crystal & space group & system & functional & remark & cell volume per atom [Å3/atom] & lab value \\
\hline
CdZn$_2$SeS$_2$ & Cc & - & DFT (LDA) & - & 21 & - \\
SnGeSeTe & Pmc2$_1$ & - & SCAN+rVV10 & - & 28 & - \\
NiAs-type BaO & P63/mmc & -1% biaxial strain in the (11-20) plane & MACE-MPA-0 (machine-learned potential) & - & 21 & - \\
half-Heusler TiPtGe & F-43m & -3% biaxial strain in the (110) plane & optB86b-vdW & - & 17 & - \\
Ti2C & Fd-3m & - & DFT-PBEsol & - & 13 & - \\
SiS$_2$ (silicon disulfide) & C222$_1$ & - & r2SCAN+D4 & - & 23 & SiS2 (I-42d): volume 21.34 Å³/atom (diffraction) \\
CuAu-I-type MnPd & - & [001] axis strained uniaxially by +1% & DFT-r2SCAN & - & 15 & unstrained MnPd (P4/mmm): volume 14.84 Å³/atom (diffraction) \\
Ga$_3$Al$_2$P$_5$ & I$\bar{4}$m2 & - & DFT-PBEsol & - & 20 & - \\
GaO (gallium monoxide) & Immm & (001)-plane biaxial strain: +1.5% & DFT-r2SCAN & - & 14 & - \\
GaBP$_2$ & P$\bar{4}$m2 & - & PET-OMAD-S (machine-learned potential) & - & 15 & - \\
LaLi2InO4 & P-3m1 & - & r2SCAN+D3(BJ)-ATM & - & 16 & - \\
KSeS$_7$ & Cm & - & rVV10 & - & 27 & - \\
PbO$_2$ (lead(IV) oxide) & Pnnm & at 3 gigapascals & MACE-MPA-0 (machine-learned potential) & doubtful & 14 & PbO2 (P42/mnm) at ambient pressure: volume 13.88 Å³/atom (diffraction) \\
Br1 Cl5 Cs2 Po1 & I4mm, no. 107 & +2% biaxial strain in the (100) plane & DFT-r2SCAN & - & 36 & - \\
Ba4S3Se & Pm-3m & - & DFT-r2SCAN & - & 34 & - \\
TaW$_4$N$_5$ & Amm2 & - & DFT-HSE06 & - & 10 & - \\